DFT results

Crystal	Symmetry	Case	Theory	Remark	Result	experiment
TmLuOs	Pnma	(100) surface	r2SCAN	-	work function 3.1 eV	-
In4Se3S2	C2/m	-	r2SCAN+rVV10	-	bulk modulus 26 GPa	-
TiMn2	P63/mmc	-	r2SCAN	-	volume 14 Å³/atom	volume 13.38 Å³/atom (diffraction)
Sr2CuTeO6	I4/m	(101) surface	r2SCAN+U	may be polar	surface energy 1.4 J/m2	-